Simulation summary

* tetragonal La2PTe (space group #123): PBEsol volume 29.7 Å³/atom
* orthorhombic SnSiGe2 (space group #25), under uniaxial strain of -2.4% in the [100] direction: TPSS volume 25.3 Å³/atom
* tetragonal Fr5CuO2Te (space group #123), (110)-plane biaxial strain: -1%: PET-MAD-S 1.6 (machine-learned potential) volume 38.6 Å³/atom
* rhombohedral CaYSe2 (space group #166): PBEsol volume 23.8 Å³/atom
* triclinic AgAlSiTe3Se (space group #1): PET-OMAD-S (machine-learned potential) volume 28.2 Å³/atom
* TiMoN2 (space group I41/amd): MS1 volume 9.8 Å³/atom
* monoclinic CsRbMg3SiAs4 (space group #3): PBEsol volume 27.0 Å³/atom
* cubic aluminum antimonide (space group #216), (110)-plane biaxial strain: +0.8%: PBEsol volume 29.7 Å³/atom [observed: unstrained AlSb (F-43m): volume = 28.86 Å³/atom (diffraction)]